Hf$_{4}$SnC$_{3}$ (P6$_{3}$/mmc) by r²SCAN => tin electric field gradient (V$_{zz}$) -28.1 ×10²¹ V/m², electric field gradient asymmetry η at the tin nucleus 0.00
KGaPo$_{2}$ (I4/mcm) by r²SCAN+rVV10 => potassium electric field gradient (V$_{zz}$) 1.56 ×10²¹ V/m², electric field gradient asymmetry η at the potassium nucleus 0.00, size of the K NMR quadrupolar coupling C$_{Q}$ 2.27 MHz, highest NQR transition frequency for K 1.13 MHz, gallium electric field gradient (V$_{zz}$) -0.76 ×10²¹ V/m², electric field gradient asymmetry η at the gallium nucleus 0.00
C$_{16}$H$_{14}$F$_{3}$NO$_{3}$ (P-1) by r²SCAN+rVV10 => nitrogen electric field gradient (V$_{zz}$) -13.5 ×10²¹ V/m², electric field gradient asymmetry η at the nitrogen nucleus 0.66, size of the N NMR quadrupolar coupling C$_{Q}$ 6.67 MHz, highest NQR transition frequency for N 6.11 MHz
FrNa2SbS4 (I-42m) by r²SCAN+rVV10 => francium electric field gradient (V$_{zz}$) -5.54 ×10²¹ V/m², electric field gradient asymmetry η at the francium nucleus 0.00, sodium electric field gradient (V$_{zz}$) 1.23 ×10²¹ V/m², electric field gradient asymmetry η at the sodium nucleus 0.00, size of the Na NMR quadrupolar coupling C$_{Q}$ 3.09 MHz, highest NQR transition frequency for Na 1.54 MHz
ScPdSn$_{2}$ (P4/mmm) by r²SCAN => scandium electric field gradient (V$_{zz}$) 0.25 ×10²¹ V/m², electric field gradient asymmetry η at the scandium nucleus 0.00, size of the Sc NMR quadrupolar coupling C$_{Q}$ 1.32 MHz, highest NQR transition frequency for Sc 0.283 MHz, palladium electric field gradient (V$_{zz}$) 0.61 ×10²¹ V/m², electric field gradient asymmetry η at the palladium nucleus 0.00
CoFeP2O7 (P1) by r²SCAN+U => cobalt electric field gradient (V$_{zz}$) 8.26 ×10²¹ V/m², electric field gradient asymmetry η at the cobalt nucleus 0.87, size of the Co NMR quadrupolar coupling C$_{Q}$ 83.8 MHz, highest NQR transition frequency for Co 16.5 MHz, iron electric field gradient (V$_{zz}$) 16.6 ×10²¹ V/m², electric field gradient asymmetry η at the iron nucleus 0.51
NiHfON (P21/m) by r²SCAN => nitrogen electric field gradient (V$_{zz}$) 2.36 ×10²¹ V/m², electric field gradient asymmetry η at the nitrogen nucleus 0.45, size of the N NMR quadrupolar coupling C$_{Q}$ 1.17 MHz, highest NQR transition frequency for N 1.01 MHz
C$_{3}$H$_{6}$Cl$_{9}$N$_{7}$OP$_{6}$ (P-1) by r²SCAN+rVV10 => oxygen electric field gradient (V$_{zz}$) 15.1 ×10²¹ V/m², electric field gradient asymmetry η at the oxygen nucleus 0.75, size of the O NMR quadrupolar coupling C$_{Q}$ 9.37 MHz, highest NQR transition frequency for O 2.58 MHz
troilite (FeS) (P-62c) by r²SCAN => iron electric field gradient (V$_{zz}$) -4.56 ×10²¹ V/m², electric field gradient asymmetry η at the iron nucleus 0.61
C14H19NO5 (P-1) by r²SCAN+rVV10 => nitrogen electric field gradient (V$_{zz}$) -7.65 ×10²¹ V/m², electric field gradient asymmetry η at the nitrogen nucleus 0.21, size of the N NMR quadrupolar coupling C$_{Q}$ 3.78 MHz, highest NQR transition frequency for N 3.03 MHz
Cs$_{2}$Na$_{2}$TiTe$_{4}$ (C222) by r²SCAN+rVV10 => cesium electric field gradient (V$_{zz}$) 5.10 ×10²¹ V/m², electric field gradient asymmetry η at the cesium nucleus 0.70, size of the Cs NMR quadrupolar coupling C$_{Q}$ 0.423 MHz, highest NQR transition frequency for Cs 0.086 MHz, titanium electric field gradient (V$_{zz}$) -1.00 ×10²¹ V/m², electric field gradient asymmetry η at the titanium nucleus 0.05
NaSn2SbBr8 (P2/m) by r²SCAN+rVV10 => sodium electric field gradient (V$_{zz}$) 0.50 ×10²¹ V/m², electric field gradient asymmetry η at the sodium nucleus 0.45, size of the Na NMR quadrupolar coupling C$_{Q}$ 1.25 MHz, highest NQR transition frequency for Na 0.647 MHz, tin electric field gradient (V$_{zz}$) -3.31 ×10²¹ V/m², electric field gradient asymmetry η at the tin nucleus 0.64
Ca$_{3}$Pd$_{3}$Zn (Cmcm) by r²SCAN => zinc electric field gradient (V$_{zz}$) 8.39 ×10²¹ V/m², electric field gradient asymmetry η at the zinc nucleus 0.56, size of the Zn NMR quadrupolar coupling C$_{Q}$ 24.8 MHz, highest NQR transition frequency for Zn 7.04 MHz
K$_{3}$RuO$_{4}$F (I4/mcm) by r²SCAN => ruthenium electric field gradient (V$_{zz}$) -3.63 ×10²¹ V/m², electric field gradient asymmetry η at the ruthenium nucleus 0.00, size of the Ru NMR quadrupolar coupling C$_{Q}$ 40.3 MHz, highest NQR transition frequency for Ru 12.1 MHz, oxygen electric field gradient (V$_{zz}$) 9.19 ×10²¹ V/m², electric field gradient asymmetry η at the oxygen nucleus 0.11
tetragonal Zn2TcZr3 (P4/mmm, No. 123) by r²SCAN => technetium electric field gradient (V$_{zz}$) 3.30 ×10²¹ V/m², electric field gradient asymmetry η at the technetium nucleus 0.00, size of the Tc NMR quadrupolar coupling C$_{Q}$ 10.3 MHz, highest NQR transition frequency for Tc 1.72 MHz, zinc electric field gradient (V$_{zz}$) 0.62 ×10²¹ V/m², electric field gradient asymmetry η at the zinc nucleus 0.00
YNi9Cu2 (P4/mbm) by r²SCAN => yttrium electric field gradient (V$_{zz}$) -3.37 ×10²¹ V/m², electric field gradient asymmetry η at the yttrium nucleus 0.00, copper electric field gradient (V$_{zz}$) 0.97 ×10²¹ V/m², electric field gradient asymmetry η at the copper nucleus 0.85, size of the Cu NMR quadrupolar coupling C$_{Q}$ 5.15 MHz, highest NQR transition frequency for Cu 2.87 MHz
CoPt$_{2}$ (Pnma) by r²SCAN => cobalt electric field gradient (V$_{zz}$) -4.46 ×10²¹ V/m², electric field gradient asymmetry η at the cobalt nucleus 0.07, size of the Co NMR quadrupolar coupling C$_{Q}$ 45.3 MHz, highest NQR transition frequency for Co 9.70 MHz
Mg14ZrV (Amm2) by r²SCAN => zirconium electric field gradient (V$_{zz}$) 2.80 ×10²¹ V/m², electric field gradient asymmetry η at the zirconium nucleus 0.80, size of the Zr NMR quadrupolar coupling C$_{Q}$ 11.9 MHz, highest NQR transition frequency for Zr 3.25 MHz, vanadium electric field gradient (V$_{zz}$) -0.55 ×10²¹ V/m², electric field gradient asymmetry η at the vanadium nucleus 0.14
Li2MnNpS4 (P2/m) by r²SCAN => manganese electric field gradient (V$_{zz}$) -0.67 ×10²¹ V/m², electric field gradient asymmetry η at the manganese nucleus 0.93, size of the Mn NMR quadrupolar coupling C$_{Q}$ 5.36 MHz, highest NQR transition frequency for Mn 1.43 MHz
Cu$_{3}$CrTe$_{3}$S (R3m) by r²SCAN => copper electric field gradient (V$_{zz}$) -2.50 ×10²¹ V/m², electric field gradient asymmetry η at the copper nucleus 0.14, size of the Cu NMR quadrupolar coupling C$_{Q}$ 13.3 MHz, highest NQR transition frequency for Cu 6.68 MHz, chromium electric field gradient (V$_{zz}$) -1.09 ×10²¹ V/m², electric field gradient asymmetry η at the chromium nucleus 0.85
orthorhombic rubidium perchlorate by r²SCAN => rubidium electric field gradient (V$_{zz}$) -1.75 ×10²¹ V/m², electric field gradient asymmetry η at the rubidium nucleus 0.27, size of the Rb NMR quadrupolar coupling C$_{Q}$ 5.65 MHz, highest NQR transition frequency for Rb 2.86 MHz, chlorine electric field gradient (V$_{zz}$) 0.21 ×10²¹ V/m², electric field gradient asymmetry η at the chlorine nucleus 0.93 [expt.: field gradient asymmetry = 0.21 (for Rb, by nuclear magnetic resonance, on a single crystal), quadrupole coupling = 3.3 MHz (for Rb, for ⁸⁷Rb, by nuclear magnetic resonance, on a single crystal)]
La$_{2}$RuRh$_{3}$P$_{4}$ (P-4m2) by r²SCAN => lanthanum electric field gradient (V$_{zz}$) -1.59 ×10²¹ V/m², electric field gradient asymmetry η at the lanthanum nucleus 0.43, size of the La NMR quadrupolar coupling C$_{Q}$ 7.94 MHz, highest NQR transition frequency for La 1.67 MHz, ruthenium electric field gradient (V$_{zz}$) -5.39 ×10²¹ V/m², electric field gradient asymmetry η at the ruthenium nucleus 0.00
Na$_{4}$FePtO$_{6}$ (C2) by r²SCAN+U => iron electric field gradient (V$_{zz}$) 2.15 ×10²¹ V/m², electric field gradient asymmetry η at the iron nucleus 0.04
Ca$_{3}$VPd$_{12}$ (P4/mmm) by r²SCAN => vanadium electric field gradient (V$_{zz}$) -1.53 ×10²¹ V/m², electric field gradient asymmetry η at the vanadium nucleus 0.00, size of the V NMR quadrupolar coupling C$_{Q}$ 1.93 MHz, highest NQR transition frequency for V 0.413 MHz